First-principles data

AuTe₂I (Pmma), ε_biax = +2.4% in the (001) plane, all other strains zero by r2SCAN meta-GGA → mean distance to the nearest neighbour 2.931 Å, shortest distance from I to its first shell of neighbours 3.509 Å, longest distance from I to its first shell of neighbours 4.192 Å
ZnGeNAs (P3m1) by DFT (PBEsol) (remark: without LO-TO splitting) → highest zone-center phonon frequency 518 cm⁻¹
Ag₄NbZrSc₂ (Pmm2) by PET-OMat-S (machine-learned potential) → shear modulus (Hill average) 28.09 GPa, Young's modulus (Hill average) 76.52 GPa, Poisson's ratio (Hill average) 0.362, longitudinal speed of sound in a polycrystal 4.153 km/s, transverse speed of sound in a polycrystal 1.932 km/s, elastic Debye temperature 240.8 K
MgSn₃O₄ (P4mm) by vdW-DF-cx → volume 17.5 Å³ per atom
Zr₂SrPbO₆ (P4/mmm), in the unit cell of CaSrZr₂O₆ by DFT (PBE) → computed smallest direct gap 3.187 eV
ordered MgS₀.₈Te₀.₂ (I4̄m2) by DFT (PBEsol) → mean electron effective mass 0.26 electron masses
GaMo₃ (Pm3̄n), in the unit cell of Mn₃Ga by DFT (PBEsol) → computed band gap 0.00 eV [expt.: unstrained GaMo3 (A15, Pm-3n): band gap = 0 eV (a metal, no gap)]
ordered MoS₀.₂₅Se₁.₇₅ (P3m1), +0.8% isotropic strain within the (0001) plane by GFN1-xTB (tight binding) (remark: doubtful: it relaxed to a cell whose proportions differ from the given one's by over 8%) → volume 20.2 Å³ per atom
IrLaRbO₄ (I4mm) by SevenNet-l3i5 (machine-learned potential) → formation energy -1.78 eV per atom
InAs (P4/mmm), on the lattice of InSb by r2SCAN meta-GGA → mean distance to the nearest neighbour 3.048 Å, mean distance from the As site to its 6 nearest neighbours 3.066 Å
Al₅Mg (P2/m) by DFT (PBE) → density 2.534 g/cm³, mean distance to the nearest neighbour 2.861 Å, lattice constant a 5.064 Å, lattice constant b 2.892 Å, lattice constant c 7.124 Å, β of the conventional cell 90.63 °
PbAu₂GeSe₄ (I4̄) by PET-OMat-S (machine-learned potential) → lowest optical phonon at the zone centre (negative if imaginary) -27.31 cm⁻¹
antiperovskite PbCa₃O (Pm3̄m), uniaxial strain ∥ [110]: +2% by DFT (PBEsol) → volume 22.4 Å³ per atom [expt.: unstrained PbCa3O (Pm-3m): volume = 22.77 Å³/atom (diffraction)]
zinc blende GaP (F4̄3m) by HSE06 hybrid DFT → computed smallest direct gap 2.351 eV [expt.: smallest direct gap = 2.9 eV (extrapolated to 0 K, photoconductivity)]
hexagonal WSi2 (P6222) by PET-OMAD-S (machine-learned potential) → bulk modulus 215 GPa [expt.: WSi2 (I4/mmm): bulk modulus = 222 GPa]
Rb4SeS4 (P-43m) by MACE-MPA-0 (machine-learned potential) → shear modulus (Hill average) 7.01 GPa, Young's modulus (Hill average) 17.93 GPa, elastic constant C11 26.47 GPa, elastic constant C12 6.93 GPa, elastic constant C44 5.61 GPa